Calculations on SrRuO3 (I4/mcm) with SCAN yield an electronic density of states near the Fermi level (within about 0.4 eV) of 0.265 states/eV per atom, a DOS spin polarization near EF of -84.08 % and a largest on-site spin moment of 1.390 μB. As measured, SrRuO3 (Pnma) has an ordered moment of 1.4 μB (for Ru, neutron powder diffraction). With GFN1-xTB (tight binding), we obtain for Ge3C (P3m1, No. 156) an electronic density of states near the Fermi level (within about 0.4 eV) of 0.142 states/eV per atom.